r²SCAN gives Hf(V) (site 1 of 2) in NbTaVC3 (space group P3m1) (doped with 25% hafnium) a lattice constant a of 3.131 angstrom, a unit cell dimension c of 15.18 angstrom, an average distance from the dopant site to its 6 nearest neighbors of 2.272 angstrom and a volume change per atom of 2.640 %.
r²SCAN gives Al2MoTi (space group Imm2) a lattice constant a of 3.507 angstrom, a b-axis length of 4.187 angstrom, a unit cell dimension c of 8.447 angstrom, a crystallographic density D_x of 5.296 g/cm³, an avg. NN distance r_NN of 2.710 angstrom and a minimum atomic pair distance r_min of 2.688 angstrom.
r²SCAN predicts that Co(Fe) in TlFe2Se2 (space group I4/mmm) (1-in-10 replacement) (remark: doubtful: the cells may differ in a second way, such as a distortion that only some of them made, so their differences needn't come from the stated change) has a lattice constant a of 3.836 angstrom, a unit cell dimension c of 14.79 angstrom, an average distance from the dopant site to its 8 nearest neighbors of 2.665 angstrom and a volume change per atom of 0.495 %.
r²SCAN gives ZrAg2K2Te4 (space group C222) a lattice constant a of 6.470 angstrom, a b-axis length of 14.75 angstrom and a unit cell dimension c of 6.460 angstrom.
rev-vdW-DF2 gives Te(I) in SbSeI (space group P21/c) (1-in-12 replacement) a lattice constant a of 4.139 angstrom, a b-axis length of 10.46 angstrom, a unit cell dimension c of 8.724 angstrom, an average distance from the dopant site to its 2 nearest neighbors of 2.987 angstrom and a volume change per atom of -0.640 %.
r²SCAN predicts that SnIr2SrSb (space group P4/nmm) has a lattice constant a of 4.445 angstrom, a unit cell dimension c of 11.09 angstrom, a crystallographic density D_x of 10.79 g/cm³, an avg. NN distance r_NN of 2.786 angstrom and a minimum atomic pair distance r_min of 2.599 angstrom.
r²SCAN predicts that Se substituting for N in Sc4InGaN2 (space group P-6m2) (1 in 8) has a lattice constant a of 3.309 angstrom, a unit cell dimension c of 14.43 angstrom, an average distance from the dopant site to its 6 nearest neighbors of 2.485 angstrom and a volume change per atom of 4.065 %.
r²SCAN predicts that Hf(Y) in WYB4 (space group Pbam) (1-in-8 replacement) has a lattice constant a of 6.005 angstrom, a b-axis length of 11.62 angstrom, a unit cell dimension c of 3.608 angstrom, an average distance from the dopant site to its 18 nearest neighbors of 2.810 angstrom and a volume change per atom of -1.029 %.
Experimentally, NaK3P2O6F2 (P-3m1) has a = 5.761, c = 7.374 Å (diffraction). r²SCAN gives NaK3P2O6F2 (space group P-3m1) a lattice constant a of 5.731 angstrom and a unit cell dimension c of 7.352 angstrom.
r²SCAN gives Zn(Ga) in GaZr4Sb (space group P4/mcc) (1-in-4 replacement) a lattice constant a of 6.750 angstrom, a unit cell dimension c of 5.667 angstrom, an average distance from the dopant site to its 10 nearest neighbors of 2.856 angstrom and a volume change per atom of -0.161 %.
r²SCAN gives In(Pd) in PdSrP (space group P213) (1-in-8 replacement) a lattice constant a of 6.492 angstrom, an average distance from the dopant site to its 3 nearest neighbors of 2.569 angstrom and a volume change per atom of 3.138 %.
r²SCAN predicts that Hf3CaN4 (space group P63/mmc) has a lattice constant a of 3.229 angstrom and a unit cell dimension c of 21.69 angstrom.
Experiment gives CoNb4P (P4/mcc) a = 6.118, c = 4.996 Å (diffraction). r²SCAN predicts that CoNb4P (space group P4/mcc) has a lattice constant a of 6.115 angstrom and a unit cell dimension c of 5.001 angstrom.
r²SCAN predicts that AgSbSe3 (space group C2/m) has a lattice constant a of 14.83 angstrom, a b-axis length of 3.943 angstrom, a unit cell dimension c of 10.09 angstrom, a crystallographic density D_x of 5.644 g/cm³, an avg. NN distance r_NN of 2.622 angstrom and a β angle of the conventional unit cell of 111.4 degrees.
r²SCAN predicts that Al4Ir5Mo (space group P4/mmm) has a lattice constant a of 2.916 angstrom and a unit cell dimension c of 16.08 angstrom.
r²SCAN gives Co3Zr2Hf (space group P-3m1) a lattice constant a of 4.519 angstrom and a unit cell dimension c of 11.08 angstrom.